Simulation summary

monoclinic Sn2TiZrS8 [C2/m, #12], biaxial ε∥ = -2.4%, (001) plane | GGA-PBEsol (remark: doubtful: the gap is so narrow that the bands may be crossed or inverted) | theoretical minimum direct band gap 0.027 eV
LiInSeTe [P3m1] | HSE | theoretical minimum direct band gap 1.222 eV
InP (indium(III) phosphide), biaxial ε∥ = +2%, (001) plane | PBE0@PBE | theoretical minimum direct band gap 1.766 eV; vs measured: unstrained InP (cubic (-43m), F-43m): band gap = 1.35 eV
Cd2SeTe [P3m1] | GW (G₀W₀@PBE) | theoretical minimum direct band gap 0.731 eV
open-framework elemental silicon (Si24) | GW (G₀W₀@PBE) | theoretical minimum direct band gap 1.081 eV; vs measured: smallest direct gap = 1.39 eV (powder, optical absorption edge)
rhombohedral NbTaLiCsO6 [R3m, #160] | HSE06@PBE | theoretical minimum direct band gap 4.576 eV
cubic PbZrBa2O6 [Fm-3m, #225], biaxial ε∥ = -2%, (111) plane | GGA-PBE | theoretical minimum direct band gap 2.075 eV
orthorhombic AlB3N4 [Imm2, #44], at a pressure of 4.5 GPa | HSE06@PBE | theoretical minimum direct band gap 4.644 eV
hexagonal PBr3 (phosphorus(III) bromide) [P63, #173], biaxial ε∥ = -1%, (0001) plane | LDA | theoretical minimum direct band gap 2.918 eV
trigonal Ge7Si [P3m1, #156], -1.5% strain applied along the [11-20] axis | GGA-PBEsol (remark: doubtful: the gap is so narrow that the bands may be crossed or inverted) | theoretical minimum direct band gap 0.018 eV
PbTiO4 [Cmmm] | HSE | theoretical minimum direct band gap 2.431 eV
orthorhombic Al4PSb3 [Pmm2, #25] | revPBE+D3 | theoretical minimum direct band gap 0.725 eV
GeO, sheet | GGA-PBE | theoretical minimum direct band gap 2.574 eV
LaYSc2O6 [P-6m2] | r2SCAN0 | theoretical minimum direct band gap 5.915 eV
trigonal GaInN2 [P3m1, #156] | GW (G₀W₀@PBE) | theoretical minimum direct band gap 0.769 eV; vs measured: In0.5Ga0.5N (alloy, wurtzite, P63mc): band gap = 1.75 eV (film, 295 K, optical absorption)
rhombohedral GeS (germanium(II) sulfide) [R3m, #160] | LDA | theoretical minimum direct band gap 0.447 eV; vs measured: GeS (Pnma): smallest direct gap = 1.6 eV (single crystal, room-temperature absorption)
Bi2Sb2SeTe5, 2D slab, uniaxially strained by +1.5% along a shortest lattice vector | GGA-PBEsol | theoretical minimum direct band gap 0.888 eV
Mg3Zn4O7 [R3m], R3m order with 14% unlike pairs | PBE+D3 | theoretical minimum direct band gap 1.056 eV
trigonal Al2ScIn3N6 [P31m, #157], at the lattice parameters of In3Al2GaN6 | GGA-PBE | theoretical minimum direct band gap 1.367 eV
orthorhombic GeHfO3 [Amm2, #38], at a pressure of 3 GPa | LDA | theoretical minimum direct band gap 2.976 eV
SnSiO4 [P2], -1.2% biaxial strain in the (100) plane | HSE06@PBE | theoretical minimum direct band gap 3.989 eV
orthorhombic Zr3HfO8 [C222, #21], biaxial ε∥ = +1.5%, (001) plane | r²SCAN | theoretical minimum direct band gap 4.621 eV
B3 beryllium sulphide, -3% [001] uniaxial strain, lateral dimensions fixed | GGA-PBE | theoretical minimum direct band gap 5.541 eV
hexagonal GaN (gallium(III) nitride) [P63/mmc, #194] | LDA | theoretical minimum direct band gap 1.806 eV; vs measured: GaN (wurtzite, P63mc): band gap = 3.5 eV (300 K)